Calculated properties

intermetallic V3Pd6Zn2Cd in Cmmm, No. 65 by HSE06 hybrid DFT → formation energy per atom -0.40 eV per atom
intermetallic BaHfBi2 in R-3m, No. 166 by PET-OMat-S (machine-learned potential) (remark: without LO-TO splitting) → highest optical phonon frequency at Γ 121 cm^-1
niobium vanadium carbide NbV2C2 in R-3m, No. 166 by r2SCAN+SOC → calculated bandgap 0.00 eV
magnesium molybdenum phosphide Mg3MoP4 in Pmn21, No. 31 by HSE06 hybrid DFT → average volume per atom 23.6 Å³ per atom
yttrium phosphide YP2 in P6/mmm, No. 191 by DFT-LDA → formation energy per atom -0.85 eV per atom
AgAlSe2 in P3m1, -1% biaxial strain in the (0001) plane by DFT (PBEsol) → calculated bandgap 0.84 eV; vs experiment: unstrained AgAlSe2 (chalcopyrite, I-42d): band gap 2.55 eV
lanthanum bismuth selenide La3BiSe3 in C2/m, No. 12 by HSE06 hybrid DFT → calculated bandgap 1.28 eV
intermetallic TiNbMo3Al in Amm2, No. 38 by HSE12s → average volume per atom 15.6 Å³ per atom
lanthanum lutetium cobalt silicide LaLuCo2Si2 in Imma, No. 74, +2.4% uniaxial strain parallel to [100] by r2SCAN meta-GGA → average DOS within approximately ±0.4 eV of the Fermi level 0.561 states/eV per atom, ΔE vs. the undeformed cell 6.585 meV atom⁻¹, tension-positive uniaxial stress 4.168 GPa
LaTi2TaO8 in I-4m2 by DFT (PBEsol) (remark: doubtful) → harmonic mean of the directional hole effective masses 1.252 m0
PtAu3 in C2/m, -1.2% biaxial strain in the (001) plane by HISS+SOC → average volume per atom 16.6 Å³ per atom
AgPbSeF in P4/nmm, No. 129, (001) plane strained biaxially by -1% by DFT (PBEsol) → lowest zone-centre optic mode frequency (negative when imaginary) 40.06 cm^-1, mean electronic dielectric constant ε∞ 10.43, mean long-wavelength refractive index 3.229
lead germanide Pb2Ge3 in R3m, No. 160 by PET-OMAD-S (machine-learned potential) (remark: metallic, and in good metals electrons carry most of the heat; the lattice part leaves out scattering by electrons, so may be too high) → lowest zone-centre optic mode frequency (negative when imaginary) 14.23 cm^-1, κl,avg (300 K) 4.350 W/m-K, κL (⊥ c, 300 K) 5.087 W/m-K, orientation-averaged phonon thermal conductivity at 300 K for isotopically pure material 4.407 W/m-K
ordered Mg0.8Zn0.2Se in I-4m2, No. 119 by r2SCAN meta-GGA → formation energy per atom -1.34 eV per atom
intermetallic PdAg3 in I4/mmm, No. 139 by vdW-DF3-opt2 → average volume per atom 16.5 Å³ per atom
InGa2AlP2As2 in Cm, No. 8 by HSE06 hybrid DFT → average distance from In to its 4 nearest neighbors 2.559 Å, average distance from Ga to its 4 nearest neighbors 2.434 Å
Be2PAt in I-42d, No. 122 by TASK → calculated bandgap 2.49 eV
intermetallic PtIr in Pmmn, No. 59 by HISS → calculated bandgap 0.00 eV
In4P3Te in Pm-3m by HSE06 hybrid DFT (remark: doubtful: it includes the strain energy of another functional's geometry) → formation energy per atom -0.01 eV per atom
vanadium rhodium silicide V5RhSi2 in P-4m2, No. 115 by r2SCAN meta-GGA → calculated density 6.740 g cm⁻³, avg. NN distance rNN 2.390 Å, unit cell dimension a 4.642 Å, c-axis lattice parameter 4.730 Å, average nearest-neighbor distance at the 12-coordinate Si site 2.612 Å
calcium ruthenium nickel oxide CaRuNiO6 in P312, No. 149 by DFT (PBEsol) → bulk modulus K 111 GPa
CuAgAl10 in C2/m by MACE-MPA-0 (machine-learned potential) → isotropic aggregate VS 2.700 km s⁻¹, elastic Debye temperature θD 358.2 K
SnSi3 in Pmmn by DFT (PBEsol) → average volume per atom 23.2 Å³ per atom
NbWSe2Te2 in P3m1, No. 156 by vdW-DF → formation energy per atom -0.37 eV per atom
SrN3Cl in P21/m, No. 11 by PET-MAD-S 1.6+D3(BJ) (machine-learned potential) → average volume per atom 16.7 Å³ per atom
CdZn4Se4Te in R3m, No. 160, (11-20) plane strained biaxially by -0.8% by SevenNet-l3i5 (machine-learned potential) (remark: without LO-TO splitting) → highest optical phonon frequency at Γ 212 cm^-1
strontium lanthanum titanium oxide SrLa2TiO6 in C2/m, No. 12 by MACE-MPA-0 (machine-learned potential) → formation energy per atom -3.34 eV per atom
beta-GaSe in P63/mmc, at 2 GPa by PET-OMat-S+D3(BJ) (machine-learned potential) → average volume per atom 23.3 Å³ per atom; vs experiment: GaSe (P63/mmc) at ambient pressure: volume 24.13 Å³/atom (diffraction)
intermetallic Mg3Ni2Cu in Cmmm, No. 65 by DFT (PBEsol) (remark: doubtful) → average DOS within approximately ±0.2 eV of the Fermi level 0.439 states/eV per atom
CSi2 in I41/amd, No. 141 by SOGGA11 → average DOS within approximately ±0.2 eV of the Fermi level 0.255 states/eV per atom
intermetallic Ir2PdMg3 in Cmmm, No. 65 by r2SCAN meta-GGA → calculated bandgap 0.00 eV
scandium aluminum gallium nitride Sc6AlGaN2 in Fm-3m, No. 225 by rVV10+SOC → average DOS within approximately ±0.2 eV of the Fermi level 0.486 states/eV per atom